First-principles data

| Compound | Symmetry | System | Method | Remark | Result | experiment |
|---|---|---|---|---|---|---|
| cubic ordered LiZn0.25Cd0.75As | P-43m | - | DFT (PBE) | - | lattice constant a 6.239 Å | - |
| Al2Cu | P2/m | (001) surface, 13.2 Å film | DFT (PBEsol) | - | work function 4.2 eV | - |
| Mg5ZnO6 | C2/m | (100) surface, 4.5 Å film | PW91 | - | electron affinity 3.1 eV | - |
| monoclinic Li2VO3(010) slab | Cc | 8.5 Å thick film | PBE+U | - | magnetic moment 0.2 μB per atom | - |
| diamond cubic Si | Fd-3m | neutral Si vacancy, 32-atom cell, from the pure elements | WC | doubtful: it includes the strain energy of another functional's geometry | formation energy 3.7 eV | Si (Fd-3m): vacancy formation energy 3.6 eV (error 0.2 eV) |
| LiAsSe2 | Cc | (010) surface, 8.1 Å film | revPBE+D3(BJ) | - | ionization energy 5.2 eV | - |
| SnPbGe6Te8 | Cm | - | r2SCAN meta-GGA | doubtful | electron effective mass 0.23 electron masses | - |
| WMoGeSi3 | Amm2 | (010) surface, 6.8 Å film | RPBE | - | work function 4.0 eV | - |
| monoclinic Se2SiO6(010) slab | P21/c | 6.5 Å thick film | DFT (PBEsol) | - | ionization energy 7.0 eV | - |
| trigonal Ga2BAs3(11-20) slab | P3m1 | 5.8 Å thick film | DFT (PBEsol) | - | ionization energy 5.0 eV | - |
| orthorhombic SrIn2S4 | Cccm | - | DFT (PBE) | - | volume 27 Å³ per atom | SrIn2S4 (Fddd): volume 25.66 Å³/atom (diffraction) |
| tetragonal ordered Mg0.5Cd0.5Se(110) slab | I-42d | 8.5 Å thick film | r2SCAN meta-GGA | - | calculated smallest direct gap 2.578 eV | - |
| trigonal AlBN2(11-20) slab | P3m1 | 7.1 Å thick film | DFT (PBEsol) | - | electron affinity 2.6 eV | - |
| tetragonal ordered Hf0.5Ti0.5O2(100) slab | I-4m2 | 3.9 Å thick film | DFT (PBEsol) | - | mean distance to the nearest neighbour 1.891 Å; distance between the film's outermost nuclei 3.200 Å; shortest distance between two atoms 1.777 Å | - |
| TeSe5 | P1 | P substituting for Se (site 3 of 5), 1 in 25 | SCAN | - | calculated widest gap near the Fermi level 0.959 eV; calculated gap between filled and empty levels 0.000 eV | - |
| orthorhombic CoPd(100) slab | Pmmn | 6.6 Å thick film | DFT (PBEsol) | - | surface energy 2.1 J/m² | - |
| rhombohedral HfNI | R-3m | Y_Hf, sublattice concentration 1/8 | BLYP | doubtful: it includes the strain energy of another functional's geometry | substitution energy -0.1 eV | - |
| tetragonal BaRh2AsP(100) slab | I4mm | 7.9 Å thick film | PW91 | - | density of states within about 0.2 eV of the Fermi level 0.340 states/eV per atom | - |
| TiRhCu2Al8 | P422 | neutral Al vacancy, 24-atom cell, from the pure elements | MACE-MPA-0 (machine-learned potential) | - | formation energy 0.1 eV | - |
| Ga4AlPAs4 | Imm2 | (100) surface, 8.0 Å film | PBEsol+D3 | doubtful: it includes the strain energy of another functional's geometry | surface energy 1.0 J/m² | - |
| rhombohedral YZrCl2 | R3m | - | PBE+D3(BJ) | - | lowest optical phonon at the zone centre (negative if imaginary) 77.90 cm⁻¹ | - |
| body-centered cubic Ta | - | - | DFT (PBE) | - | density of states within about 0.4 eV of the Fermi level 1.319 states/eV per atom; shear modulus (Hill average) 68.05 GPa; Young's modulus (Hill average) 183.0 GPa; elastic constant C11 270.5 GPa; elastic constant C12 158.6 GPa; elastic constant C44 77.58 GPa | shear modulus 69.2 GPa (bcc, polycrystal, 298 K), Young's modulus 186 GPa (bulk), C11 261 GPa (cubic, single crystal, 298 K, adiabatic), C12 161 GPa (bcc), C44 82.6 GPa (single crystal) |
| tetragonal CdZn2Te3(100) slab | I-4m2 | 6.6 Å thick film | DFT (PBEsol) | - | mean distance to the nearest neighbour 2.632 Å; distance between the film's outermost nuclei 4.888 Å; shortest distance between two atoms 2.587 Å | - |
| FeGeNi4O8 | F-43m | - | PET-OMat-S (machine-learned potential) | not the ground state | transverse speed of sound in a polycrystal 3.299 km/s; elastic Debye temperature 505.6 K | - |
| ZrN | - | (10-10) film, about 8 Å thick, with P for the outermost N | DFT (PBEsol) | - | work function 4.9 eV | - |
| rhombohedral CsCd4P3(11-20) slab | R-3m | 8.7 Å thick film | PBE+D3(BJ) | doubtful: it includes the strain energy of another functional's geometry | surface energy 0.6 J/m² | - |
| B27 TiSi | - | Ta_Ti, doped with 25% tantalum | DFT (PBE) | - | density of states within about 0.4 eV of the Fermi level 0.454 states/eV per atom | - |
| Ag2Ni3Sn2 | Cm | (010) surface, 4.0 Å film | r2SCAN meta-GGA | - | work function 4.4 eV | - |
| trigonal TlIn2P3(11-20) slab | P3m1 | 8.4 Å thick film | DFT (PBEsol) | - | ionization energy 5.1 eV | - |
| wurtzite CdTe | P63mc | - | HSE06 hybrid DFT | - | calculated band gap 1.6 eV | CdTe (P63mc): band gap 1.47 eV (film, UV-Vis absorption) |
| tetragonal Mg3SeTe2 | I-4m2 | - | r2SCAN meta-GGA | - | lattice constant a 4.458 Å; lattice constant c 18.73 Å | - |
| tetragonal BaPbSr2Ti4O12 | P4/mmm | - | HSE06 hybrid DFT | - | calculated band gap 3.2 eV | - |